crystal & symmetry & method & V/N [A^3/atom] & measured \\
\hline
bcc Hg & - & DFT-r2SCAN & 27.0 & Hg (P21/c): volume = 45.13 Å³/atom (diffraction) \\
Cs$_2$PbGe & P$\bar{4}$2c, No. 112 & r2SCANh & 45.9 & - \\
Tc$_{2}$Tm & P6$_{3}$/mmc & DFT-r2SCAN & 17.8 & - \\
Be3GeAs2Te2 & P-4m2 & DFT-r2SCAN & 21.1 & - \\
Na$_5$C$_4$S$_2$ & Immm, No. 71 & DFT-r2SCAN & 17.4 & - \\
stannite-type ZnAg$_{2}$GeS$_{4}$ & - & DFT-r2SCAN & 21.4 & - \\
Zn$_2$ZrMo$_4$N$_8$ & P2/c, No. 13 & DFT-r2SCAN & 10.5 & - \\
Co$_4$PtGa$_5$ & P4/mmm, No. 123 & DFT-r2SCAN & 12.3 & - \\
TiO$_2$ & C2/m, No. 12 & DFT-r2SCAN & 13.0 & TiO2 (P42/mnm): volume = 10.40 Å³/atom (diffraction) \\
Bi(IO$_3$)(SO$_4$) & P2$_1$/c, No. 14 & r2SCAN+rVV10 & 13.9 & - \\
PdSeS & P2$_1$2$_1$2$_1$, No. 19 & vdW-DF3-opt2 & 20.2 & - \\
Na$_8$InGa$_{17}$(N$_3$)$_8$N$_{18}$ & Pm, No. 6 & DFT-r2SCAN & 12.2 & - \\
Pt$_8$Ir$_2$Te$_3$Se$_{17}$ & Pm, No. 6 & DFT-r2SCAN & 23.6 & - \\
Sc2TcAg & P4/mmm & DFT-r2SCAN & 18.4 & - \\
In$_3$AsP$_2$ & Imm2, No. 44 & DFT-r2SCAN & 26.6 & - \\
CaRh$_3$CuZn & P$\bar{6}$m2, No. 187 & DFT-r2SCAN & 16.4 & - \\